DFT results

| compound | space group | system | theory | remark | result | measured |
|---|---|---|---|---|---|---|
| LuFeCrO4 | R3m | +3.6% uniaxial strain along [0001] | CHGNet 0.3.0 (machine-learned potential) | - | cell volume per atom 12.9 Å³ per atom | - |
| SnHfSi2O8 | #10 | ordered Pm structure with 67% unlike-atom pairs | r²SCAN | - | mass per unit volume 6.676 g/cm3; avg. NN distance rNN 1.838 Å | - |
| cesium sodium iron fluoride Cs2NaFeF6 | #225 | - | PBE+U | without LO-TO splitting | highest optical phonon frequency at Γ 464 cm-1 | - |
| RbLiSO | #156 | - | GGA-PBEsol | - | cell volume per atom 22.2 Å³ per atom | - |
| ordered Ta0.5Nb0.5Sb | #44 | - | GGA-PBEsol | without LO-TO splitting | highest optical phonon frequency at Γ 238 cm-1 | - |
| MgGdCo4 | F-43m | - | GGA-PBEsol | not the ground state | mass per unit volume 8.368 g/cm3; avg. NN distance rNN 2.579 Å; length of lattice vector a 6.919 Å; mean Co-site bond distance (CN = 6) 2.446 Å | - |
| yttrium scandium aluminum nitride YScAlN3 | #12 | - | PET-MAD-S 1.6 (machine-learned potential) | - | polycrystalline shear modulus in the Voigt-Reuss-Hill approximation 67.53 GPa; Young's modulus (Voigt–Reuss–Hill average) 180.8 GPa; max. Γ phonon freq. (computed cell) 690.6 cm-1; total-energy difference E − E(ordered Imm2) -3.187 meV atom⁻¹; Poisson's ratio (Voigt–Reuss–Hill average) 0.339; longitudinal acoustic velocity (polycrystalline average) 7.560 km s⁻¹ | - |
| rhenium boride Re3B | #63 | - | GGA-PBEsol | - | ΔHf -0.22 eV per atom | - |
| h-BN | P63/mmc | +0.8% uniaxial strain along [1-100] | rev-vdW-DF2 | - | energy difference ΔE with respect to the unstrained lattice 1.426 meV atom⁻¹; uniaxial stress (+ tensile, − compressive) 6.602 GPa | - |
| full-Heusler LiPd2Ge | - | - | WC | - | cell volume per atom 13.7 Å³ per atom | - |
| cubic BaVO3 | - | - | PBE+U | - | calculated electronic band gap 0.00 eV | - |
| Cu-Au compound CuAu3 | #221 | - | RPBE | - | cell volume per atom 17.2 Å³ per atom | volume = 15.76 Å³/atom (diffraction) |
| vanadium selenide V3Se4 | #12 | under biaxial strain of +2% in the (001) plane | GGA-PBEsol | - | calculated electronic band gap 0.00 eV | - |
| In5AlP4As2 | P3m1 | -2% biaxial strain in the (0001) plane | HSE06@PBE | - | calculated min. direct gap 1.111 eV | - |
| Na2MoO4 | Fd-3m | - | r²SCAN | - | hole effective mass (harmonic mean over directions) 7.066 m_0 | - |
| lead hafnium titanium oxide Pb3HfTi2O9 | #8 | - | MACE-MPA-0+D3(BJ) (machine-learned potential) | - | bulk modulus 99 GPa | - |